Simulation summary

formula  space group  case  functional  remark  result  measured
HfWO₅  Pmma, no. 51  -  PET-MAD-S 1.6 (machine-learned potential)  without LO-TO splitting  highest Γ-point phonon frequency 976 cm-1  -
ordered PbS₀.₂₅Se₀.₇₅  R3̄m, no. 166  ε = +2% along [112̄0], all other strain components zero  DFT (PBEsol)  -  calculated E_gap 0.15 eV  -
face-centered cubic Cu  -  (110) in-plane biaxial strain of +3%  EAM (force field)  -  mean atomic volume 12.5 Å3/atom  unstrained Cu (Fm-3m): volume 11.81 Å³/atom (diffraction)
Sr₂HfSnS₆  P3̄m1, no. 164  -  mBJ  -  hole effective mass (harmonic mean over directions) 0.712 m0  -